Calculated properties

| formula | space group | case | theory | remark | result | expt. |
|---|---|---|---|---|---|---|
| theta-aluminum(III) oxide | No. 12 | Ge-on-Al substitution (4-fold site), on 1 of 24 sublattice sites | MS1 | - | calculated widest gap near the Fermi level 3.182 eV; calculated gap between filled and empty levels 0.804 eV | undoped Al2O3 (θ, C2/m): band gap = 7.4 eV |
| AgNCO | No. 63 | Cl-on-O substitution, dopant: Cl, 12.5% | rVV10 | doubtful: the moment doesn't fit the electron count, so bands are partly filled on this k-mesh | calculated widest gap near the Fermi level 1.955 eV; calculated gap between filled and empty levels 0.000 eV | undoped AgNCO (Cmcm): optical gap = 4.0 eV (optical) |
| (101̄0)-oriented Sc₆WSb₂ surface | No. 189 | film 13.1 angstroms in thickness | mBEEF | - | ionization energy 3.15 eV | - |
| Ba₃SrSn₂O₈ | No. 38 | - | SevenNet-0 (machine-learned potential) | - | highest zone-centre vibration of the computed cell 682.1 cm⁻¹; energy of mixing from Ba2SnO4 and Sr2SnO4 in the I4/mmm structure 9.211 meV/atom | - |
| Ni₂AlGe₃ | No. 20 | - | LDA | doubtful: it includes the strain energy of another functional's geometry | energy of formation -0.33 eV/atom | - |
| SrPd2SnAs | Cmme | Si substituting for As, 1 in 6 | AM05 | - | density of states within about 0.4 eV of the Fermi level 0.488 states/eV per atom | - |
| (010)-oriented Au₃Ge₂ surface | No. 2 | film 10.5 angstroms in thickness | r2SCAN | doubtful: it includes the strain energy of another functional's geometry | surface energy 0.51 J/m2 | - |
| Ru₅Ni₂Pt | No. 8 | - | r2SCAN | - | density of states within about 0.4 eV of the Fermi level 1.224 states/eV per atom; energy of mixing from Ru5Pt3 and Ru5Ni3 in the C2/m structure 3.701 meV/atom | - |
| VPtS₄ | No. 12 | 2D sheet, 1 monolayer | r²SCAN+rVV10 | - | work function 6.26 eV | - |
| Al₂S₃ (dialuminum trisulfide) | No. 8 | - | PBEsol | doubtful: it relaxed to a cell whose proportions differ from the given one's by over 8% | volume 21.3 Å³/atom | - |
| LaCe₃Pt₁₆In₄ | No. 215 | - | HSE06 | doubtful: it includes the strain energy of another functional's geometry | energy of formation -0.96 eV/atom | - |
| Zr₂Mo₆S₁₅Cl | No. 1 | - | rVV10 | - | density of states within about 0.4 eV of the Fermi level 0.281 states/eV per atom | - |
| MoAl₅ | No. 182 | vanadium-on-Mo substitution, on 1 of 6 sublattice sites | PBEsol | - | substitution energy 0.49 eV | - |
| CsInBr₂ | No. 15 | neutral Br vacancy, supercell of 32 atoms | DD-r²SCANH | - | calculated gap between filled and empty levels 2.316 eV; net spin moment of the cell 1 μB; largest spin moment on one atom 0.131 μB | - |
| (001)-oriented TaPt₂ surface | No. 139 | film 12.6 angstroms in thickness | HSE06 | doubtful: it includes the strain energy of another functional's geometry | surface energy 2.53 J/m2 | - |
| SrRh₂Sn₂ | No. 129 | neutral Rh vacancy (5-fold site), 30-atom supercell, referenced to the pure elements | SOGGA | doubtful: it includes the strain energy of another functional's geometry | defect formation energy 1.08 eV | - |
| Fe₆CoNi₅Pt₂ | No. 38 | - | PBEsol | - | volume 11.6 Å³/atom | - |
| K₂PtTe₂ | No. 12 | Cl-on-Te substitution, on 1 of 14 sublattice sites | r2SCAN | - | substitution energy 0.02 eV | - |
| TaRu₅Si₄ | - | slab cut parallel to the (101) plane, ~9 Å thick, indexed on the ordered crystal's axes | r2SCAN | - | work function 4.63 eV | - |
| rock-salt cadmium monosulfide | - | vanadium-on-Cd substitution, dopant: V, 3.7% | HSE06 | - | net spin moment of the cell 3 μB; largest spin moment on one atom 2.661 μB | - |
| YAg8 | I4/mmm | (101) surface, 7.6 Å film | rev-vdW-DF2 | doubtful: it includes the strain energy of another functional's geometry | surface energy 1.10 J/m2 | - |
| K₂NaScF₆ | - | slab cut parallel to the (100) plane, ~12 Å thick | HISS | - | ionization energy 9.10 eV | - |
| CdGaSbSe | R3m | - | SOGGA11 | - | calculated widest gap near the Fermi level 0.654 eV; calculated gap between filled and empty levels 0.654 eV | - |
| Pd₅SnSe₂ | No. 139 | 2D sheet, 2 monolayers | BEEF-vdW | - | work function 5.17 eV | - |